Calculated properties

Q: What does r²SCAN give for TaV3Nb2Ru2 (Fmmm)?
A: The volume is 15.0 A^3/atom.

Task: estimate the r²SCAN result for ScGa2AlN4 (Pmm2).
Answer: formation energy from the elements -1.16 eV per atom

Q: What does GGA-PBEsol give for Sc3Co2Ga (P4/mmm) (-2.4% [001] uniaxial strain) (remark: without LO-TO splitting)?
A: The ω_max(Γ) is 311 cm⁻¹.

Q: What does GGA-PBEsol give for BaReF6 (R-3)?
A: The lowest zone-center optical phonon frequency (negative if imaginary) is 20.36 cm⁻¹.

Task: estimate the AM05 result for Ba2TlIO6 (R-3).
Answer: average ε∞ 4.692, n_avg (long-wavelength limit, mean over directions) 2.166 and linear birefringence (e-ray index minus o-ray index) -0.073

Q: What does HSE give for NiSn2 (Fm-3m) (remark: doubtful)?
A: The mean density of states in a window of roughly ±0.4 eV centred on EF is 0.274 states/eV per atom.

Q: What does GGA-PBEsol give for Sm3CoSn (Pm-3m) (remark: doubtful)?
A: The volume is 26.6 A^3/atom.

Task: estimate the r²SCAN result for TiBiS2 (P-6m2).
Answer: volume 21.9 A^3/atom

Q: What does r²SCAN give for Ta3ZrC4 (P-6m2)?
A: The calculated E_gap is 0.00 eV.

Q: What does HSE give for AuBiOS (Cmme)?
A: The formation energy from the elements is -0.57 eV per atom.

Task: estimate the GGA-PBEsol result for FrSrF3 (Pm-3m).
Answer: average ε∞ 2.421, n_avg (long-wavelength limit, mean over directions) 1.556 and linear birefringence (e-ray index minus o-ray index) 0.000

Task: estimate the LDA result for 1T-HfSe2 (P-3m1).
Answer: calculated smallest direct gap 1.320 eV
Experiment gives it a smallest direct gap of 2.02 eV (1T, reflectivity).